DFT results

* MgAg (R-3m): PET-OMAD-S (machine-learned potential) incompressibility 63 GPa [expt.: MgAg (beta', Pm-3m): bulk modulus 67.6 GPa (single crystal, 150 K, from single-crystal elastic constants)]
* InAlO3 (R32): MACE-MPA-0 (machine-learned potential) incompressibility 186 GPa
* CoNiSi4 (#123): r2SCAN incompressibility 189 GPa
* SnGeSi10 (#6): GFN1-xTB (tight binding) incompressibility 82 GPa
* MgGeTiSnO6 (#146): MACE-MPA-0 (machine-learned potential) incompressibility 113 GPa
* Li4BaN2 (#141): PBE incompressibility 51 GPa
* VTiTaC3 (I4mm): PET-OMAD-S (machine-learned potential) incompressibility 279 GPa
* La2PtAlSi2 (#44): MACE-MPA-0 (machine-learned potential) incompressibility 81 GPa
* Al6Ga2Te3Se5 (Pm): MACE-MPA-0+D3(BJ) (machine-learned potential) incompressibility 30 GPa
* MnBi2Se2Te2 (#166): LDA incompressibility 48 GPa
* cadmium oxide (#225): PBEsol incompressibility 146 GPa [expt.: bulk modulus 147 GPa (powder, high-pressure X-ray diffraction)]
* Be2Zn4S3Se3 (Cm): PET-OMat-S (machine-learned potential) incompressibility 67 GPa
* magnesium metasilicate (#12): SevenNet-0 (machine-learned potential) incompressibility 107 GPa [expt.: MgSiO3 (bridgmanite, Pnma): bulk modulus 246.4 GPa (adiabatic)]
* InAlGaN3 (#9): r2SCAN+D3(BJ) incompressibility 185 GPa
* HfTa2C3 (#71): PBE incompressibility 295 GPa
* ZrAsPS6 (#6): PET-OMAD-S (machine-learned potential) incompressibility 18 GPa
* FeNiS4 (P2/m): MACE-MPA-0 (machine-learned potential) incompressibility 125 GPa
* SnSiO4 (#7): MACE-MPA-0+D3(BJ) (machine-learned potential) incompressibility 16 GPa
* Si3GeN4O2 (P1): MACE-MPA-0+D3(BJ) (machine-learned potential) incompressibility 98 GPa
* MgZn4O5 (Imm2): MACE-MPA-0 (machine-learned potential) incompressibility 127 GPa
* In4Ga2As3Sb3 (#5): PET-MAD-S 1.6 (machine-learned potential) incompressibility 50 GPa
* CuNi3Al4 (#229): PBE incompressibility 150 GPa
* Ag3AuHg4Te4I4 (#6): PET-OMAD-S (machine-learned potential) incompressibility 18 GPa
* Zn3CdCl6Br2 (P3m1): PET-MAD-S 1.6+D3(BJ) (machine-learned potential) incompressibility 26 GPa
* InGaAl2P2N2 (#6): MACE-MPA-0 (machine-learned potential) incompressibility 102 GPa
* Nb2MoN3 (#63): PET-MAD-S 1.6 (machine-learned potential) incompressibility 257 GPa
* chalcopyrite cadmium silicon arsenide: r2SCAN incompressibility 68 GPa
* Cd2MgZn3O6 (#1): MACE-MPA-0 (machine-learned potential) incompressibility 105 GPa
* Si6C3SnGe2 (#8): PBE incompressibility 101 GPa
* Co4Ni2PtCu5 (#25): EAM (force field) incompressibility 156 GPa
* Pb4TeS3 (#221): PET-OMat-S (machine-learned potential) incompressibility 47 GPa
* CsErSe3S (#39): MACE-MPA-0 (machine-learned potential) (remark: not the ground state) incompressibility 38 GPa